[HISS] La2OsPd (Amm2): near-Fermi-level density of states (DOS, window half-width ≈ 0.2 eV) = 0.313 states/eV per atom, average band velocity magnitude at E_F = 5.163 10⁵ m/s
[r2SCAN-L] TaAu₅ (C2/m), +3% biaxial strain in the (001) plane: near-Fermi-level density of states (DOS, window half-width ≈ 0.2 eV) = 0.522 states/eV per atom, energy relative to the unstrained structure = 15.06 meV atom⁻¹, mean in-plane normal stress in the tension-positive convention = 4.336 GPa
[MN12-L] TiSe2 (R-3m): near-Fermi-level density of states (DOS, window half-width ≈ 0.2 eV) = 0.607 states/eV per atom, average band velocity magnitude at E_F = 12.30 10⁵ m/s
[HSE06] TiZrWN3 (P-6), on the lattice of TiNbWN3: near-Fermi-level density of states (DOS, window half-width ≈ 0.2 eV) = 0.344 states/eV per atom
[LDA] YRu₂P₂ (I4/mmm): near-Fermi-level density of states (DOS, window half-width ≈ 0.2 eV) = 0.382 states/eV per atom
[r2SCAN+SOC] Fe5Ni (P4/mmm) (remark: not the ground state): near-Fermi-level density of states (DOS, window half-width ≈ 0.2 eV) = 0.698 states/eV per atom, highest spin magnetic moment among all atomic sites = 2.822 Bohr magnetons, maximum magnitude of the site-projected orbital moment = 0.042 Bohr magnetons
[PBEsol] RuCd₂ (P4/mmm) (remark: doubtful): near-Fermi-level density of states (DOS, window half-width ≈ 0.2 eV) = 0.818 states/eV per atom, average band velocity magnitude at E_F = 3.773 10⁵ m/s, degree of spin polarisation around E_F = 9.71 %
[BEEF-vdW] V5RuGe2 (P-4m2): near-Fermi-level density of states (DOS, window half-width ≈ 0.2 eV) = 0.566 states/eV per atom
[r2SCAN+SOC] L10 CoPt (P4/mmm), -1.2% uniaxial strain along [110]: near-Fermi-level density of states (DOS, window half-width ≈ 0.2 eV) = 0.784 states/eV per atom, highest spin magnetic moment among all atomic sites = 2.142 Bohr magnetons, maximum magnitude of the site-projected orbital moment = 0.072 Bohr magnetons; vs lab value: CoPt (P4/mmm): ordered moment = 1.7 μB (for Co, on a powder)
[PBEsol] LiFe₂Si (Fm3̄m): near-Fermi-level density of states (DOS, window half-width ≈ 0.2 eV) = 1.242 states/eV per atom, average band velocity magnitude at E_F = 2.581 10⁵ m/s, degree of spin polarisation around E_F = -78.35 %, modulus of rigidity (Hill average) = 66.72 GPa, VRH-averaged elastic modulus E = 177.5 GPa, second-order elastic constant C11 = 205.9 GPa
[r²SCAN] A15 V₃Si, +1.6% uniaxial strain along [111]: near-Fermi-level density of states (DOS, window half-width ≈ 0.2 eV) = 1.411 states/eV per atom, energy relative to the unstrained structure = 1.490 meV atom⁻¹, uniaxial stress (tension positive) = 2.790 GPa
[PBEsol+SOC] MnGaGe (P4/nmm), +2.25% shear strain between [110] and [001]: near-Fermi-level density of states (DOS, window half-width ≈ 0.2 eV) = 0.486 states/eV per atom, highest spin magnetic moment among all atomic sites = 2.333 Bohr magnetons, maximum magnitude of the site-projected orbital moment = 0.020 Bohr magnetons; vs lab value: unstrained MnGaGe (Cu2Sb type, P4/nmm): ordered moment = 1.66 μB (for Mn, M(I) site)